{"formula": "Bi₂MgMnO₆", "sg": "R3, rhombohedral", "xc": "r²SCAN+U", "calculated band gap [eV]": 1.97}
{"formula": "Ag₁₆ScIn₇Al₈Se₃₂", "sg": "I4̄, tetragonal", "xc": "HSEsol", "calculated band gap [eV]": 1.65}
{"formula": "GaAl₃₅As₁₈P₁₈", "sg": "Pm, monoclinic", "xc": "r²SCANh", "calculated band gap [eV]": 2.04}
{"formula": "Rh3TlPbSe2", "sg": "R-3m", "xc": "HSE06 hybrid DFT", "calculated band gap [eV]": 0.00}
{"formula": "GeSi₂O₆", "sg": "C2, monoclinic", "xc": "DD-RSH-CAM with spin-orbit coupling", "calculated band gap [eV]": 9.74}
{"formula": "Ti₃GeN", "sg": "Cmcm, orthorhombic", "xc": "r²SCAN+rVV10", "calculated band gap [eV]": 0.00}
{"formula": "ZnInAsTe", "sg": "Pmn2₁, orthorhombic", "xc": "HSE06 hybrid DFT", "calculated band gap [eV]": 1.23}
{"formula": "Hg₃Te₂S", "sg": "Cc, monoclinic", "xc": "HSE06 hybrid DFT", "calculated band gap [eV]": 0.00}
{"formula": "Cs₃AlTe₃", "sg": "P2₁/c, monoclinic", "xc": "HSE06 hybrid DFT", "calculated band gap [eV]": 3.07}
{"formula": "Ag₂₄SeS₇F₈", "sg": "R3, rhombohedral", "xc": "HSE06 hybrid DFT", "calculated band gap [eV]": 1.00}
{"formula": "Mg3Se2S", "sg": "Cc", "xc": "r²SCAN+rVV10", "calculated band gap [eV]": 3.48}
{"formula": "BiSb3Te6", "sg": "R3m", "xc": "HSE06 hybrid DFT", "calculated band gap [eV]": 0.59, "expt.": "BiSb3Te6 (alloy, R-3m): band gap = 0.17 eV (FTIR absorption edge)"}
{"formula": "Al₂CTe", "sg": "Pna2₁, orthorhombic", "xc": "r2SCAN meta-GGA", "calculated band gap [eV]": 1.89}
{"formula": "Cd₂ZnSe₃", "sg": "Imm2, orthorhombic", "xc": "an optimally tuned hybrid with spin-orbit coupling", "calculated band gap [eV]": 2.09, "expt.": "Cd2ZnSe3 (alloy, P63mc): band gap = 1.99 eV (295 K, photoluminescence)"}
{"formula": "open-framework Si (Si24)", "sg": "Cmcm, orthorhombic", "xc": "HSE06 hybrid DFT", "calculated band gap [eV]": 1.03, "expt.": "band gap = 1.3 eV (Si24, orthorhombic, direct, approximate value)"}
{"formula": "In₂MoO₆", "sg": "P4₂/mnm, tetragonal", "xc": "r2SCAN meta-GGA", "calculated band gap [eV]": 1.32}
{"formula": "PrAuGa₃", "sg": "I4mm, tetragonal", "xc": "r²SCAN+rVV10", "remark": "4f levels left out", "calculated band gap [eV]": 0.00}
{"formula": "BaSnF₆", "sg": "R3̄, rhombohedral", "xc": "HSE06 hybrid DFT", "calculated band gap [eV]": 7.83}
{"formula": "γ-In₂Se₃", "sg": "P6₁, hexagonal", "xc": "r²SCANh", "calculated band gap [eV]": 2.11, "expt.": "band gap = 1.81 eV (γ)"}
{"formula": "wolframite-type MgMoO₄", "sg": "P2/c, monoclinic", "xc": "DD-r²SCANH with spin-orbit coupling", "calculated band gap [eV]": 4.74, "expt.": "MgMoO4 (C2/m): band gap = 4.97 eV (single crystal, optical absorption edge)"}
{"formula": "Ca₆AuIn₂", "sg": "P4₂/mnm, tetragonal", "xc": "r2SCAN meta-GGA", "calculated band gap [eV]": 0.00}
{"formula": "SrRh", "sg": "R3̄m, rhombohedral", "xc": "r2SCAN meta-GGA", "calculated band gap [eV]": 0.00}
{"formula": "BiAl₂Se₄", "sg": "P4/nnc, tetragonal", "xc": "r²SCANh", "calculated band gap [eV]": 3.11}
{"formula": "CuGa₂AsSe₂", "sg": "I4̄m2, tetragonal", "xc": "HSE06 hybrid DFT", "calculated band gap [eV]": 0.88}